Formula & Symmetry & Case & Theory & Remark & Result & lab value \\
\hline
trigonal ordered HfTa0.5Nb0.5N2 & P3m1, No. 156 & - & rev-vdW-DF2 & - & electronic density of states near the Fermi level (within about 0.2 eV) 0.283 states/eV per atom & - \\
tetragonal HfTaSi2 & P4/mmm, No. 123 & - & PET-OMat-S (machine-learned potential) & - & ΔH_f -0.24 eV atom⁻¹ & - \\
trigonal Nb2Os & P-3m1, No. 164 & - & PBEsol & - & minimum optical phonon frequency ω_min at the Γ point (imaginary modes negative) 138.2 1/cm & - \\
monoclinic SiC & C2/m, No. 12 & uniaxially strained by -3.6% along [100] & HSE06 & without LO-TO splitting & maximum zone-center phonon frequency (no LO-TO splitting) 1056 1/cm & unstrained SiC (3C (zinc blende), F-43m): highest zone-centre phonon = 797.5 cm⁻¹ (292 K, FTIR reflectance) \\
LaZrPd2Ge2 & P-3m1 & on the lattice of LaZrNi2Ge2 & SevenNet-0 (machine-learned potential) & without LO-TO splitting & maximum zone-center phonon frequency (no LO-TO splitting) 248 1/cm & - \\
orthorhombic ordered CsNa0.5Li0.5Te0.25Se0.75 & Fmm2, No. 42 & - & HSE06 & - & computed minimum direct band gap 3.129 eV & - \\
half-Heusler TiRhBi & - & - & PBEsol & - & static k value 30.7 & - \\
FeSi-type RuGe & - & biaxially strained by +0.75% in the (111) plane & PBEsol & - & minimum optical phonon frequency ω_min at the Γ point (imaginary modes negative) 117.3 1/cm; average lattice thermal conductivity at 300 K 7.670 W/m·K; κ_L perpendicular to c at 300 K 7.550 W/m·K; lattice thermal conductivity κ_L along c at 300 K 7.911 W/m·K; orientation-averaged phonon thermal conductivity at 300 K for isotopically pure material 7.927 W/m·K & - \\
tetragonal ordered Mg0.5Cd0.5SnSb2 & I-4, No. 82 & - & r2SCAN & - & minimum optical phonon frequency ω_min at the Γ point (imaginary modes negative) 40.10 1/cm & - \\
orthorhombic NiGa & Cmcm, No. 63 & - & r2SCAN & - & atomic volume 12.4 Å³/atom & NiGa (Pm-3m): volume = 12.09 Å³/atom (diffraction) \\
trigonal Ca2MgSe3 & P-3m1, No. 164 & - & vdW-DF3-opt2 & - & Θ_D (elastic) 342.4 K & - \\
monoclinic Cs2ThCl4IBr & Cm, No. 8 & - & r²SCAN+D3(BJ)+SOC & - & ΔH_f -2.39 eV atom⁻¹ & - \\